Simulation summary

| Formula | Symmetry | Theory | Remark | Result | experimental value |
|---|---|---|---|---|---|
| manganese arsenide (Mn3As2) | No. 129 | r2SCAN | - | largest atomic moment 4.01 μB; magnetisation 0.00 T; size of the spin polarisation at Fermi level 0.0 %; lead of parallel spins over the best other order -291 meV per magnetic atom | Mn3As2 (C2/m): ordered moment 4.48 μB (for Mn, give or take 0.13, the largest of four Mn sites, at 3 K, by neutron diffraction, on a powder), net moment 0.198 μB/atom (in a field of 10 kOe, at a low temperature, by magnetometry, on a powder) |
| sodium thallium vanadium chloride (NaTl2VCl6) | No. 12 | r²SCAN+U | - | largest atomic moment 1.75 μB; magnetisation 0.00 T; lead of parallel spins over the best other order -1 meV per magnetic atom | - |
| NbVO4 | I41/a | r²SCAN+rVV10 | - | largest atomic moment 1.48 μB; magnetisation 0.35 T; size of the spin polarisation at Fermi level 100 %; lead of parallel spins over the best other order 5 meV per magnetic atom | - |
| rubidium chromium iodide (RbCrI3) | No. 62 | r²SCAN+rVV10 | the magnetic order is undecided | largest atomic moment 3.73 μB; magnetisation 0.26 T; lead of parallel spins over the best other order 1 meV per magnetic atom | - |
| CrAlP2 | I-42d | PBE | - | largest atomic moment 2.60 μB; magnetisation 0.43 T; size of the spin polarisation at Fermi level 98 %; lead of parallel spins over the best other order 70 meV per magnetic atom | - |
| CsMn(CN)3 | No. 225 | r2SCAN | - | largest atomic moment 4.19 μB; magnetisation 0.00 T; lead of parallel spins over the best other order -19 meV per magnetic atom | - |
| Lu2MnS4 thiospinel | - | PBE | - | largest atomic moment 4.13 μB; magnetisation 0.00 T; lead of parallel spins over the best other order -11 meV per magnetic atom | - |
| ArCr2CCl2 | No. 164 | r²SCAN+rVV10 | - | largest atomic moment 2.39 μB; magnetisation 0.00 T; lead of parallel spins over the best other order -372 meV per magnetic atom | - |
| Mn2Ni4InSn intermetallic | No. 166 | PBE | - | largest atomic moment 3.54 μB; magnetisation 0.88 T; size of the spin polarisation at Fermi level 19 %; lead of parallel spins over the best other order 47 meV per magnetic atom | - |
| lithium manganese fluoride (LiMnF4) | No. 14 | r²SCAN+U | the magnetic order is undecided | largest atomic moment 3.28 μB; magnetisation 0.71 T; lead of parallel spins over the best other order 0.2 meV per magnetic atom | - |
| spinel CdCr2O4 | Fd-3m | r²SCAN+rVV10 | - | largest atomic moment 2.44 μB; magnetisation 0.00 T; lead of parallel spins over the best other order -2 meV per magnetic atom | - |
| CuCr2S4 | C2/m | PBE | - | largest atomic moment 2.24 μB; magnetisation 0.00 T; size of the spin polarisation at Fermi level 0.0 %; lead of parallel spins over the best other order -37 meV per magnetic atom | CuCr2S4 (normal spinel, Fd-3m): saturation moment per atom 0.654 μB |
| FeRhIr | P4mm | r2SCAN | - | largest atomic moment 3.15 μB; magnetisation 0.00 T; size of the spin polarisation at Fermi level 0.0 %; lead of parallel spins over the best other order -184 meV per magnetic atom | - |
| Fe2PtGa intermetallic | No. 216 | r2SCAN | - | largest atomic moment 3.03 μB; magnetisation 1.22 T; size of the spin polarisation at Fermi level 30 %; lead of parallel spins over the best other order 149 meV per magnetic atom | - |
| manganese iron germanide (MnFeGe) | No. 129 | r²SCAN+rVV10 | - | largest atomic moment 3.21 μB; magnetisation 1.57 T; size of the spin polarisation at Fermi level 13 %; lead of parallel spins over the best other order 23 meV per magnetic atom | - |
| manganese cobalt phosphide (MnCo4P) | No. 129 | r2SCAN | - | largest atomic moment 3.28 μB; magnetisation 1.74 T; size of the spin polarisation at Fermi level 32 %; lead of parallel spins over the best other order 90 meV per magnetic atom | - |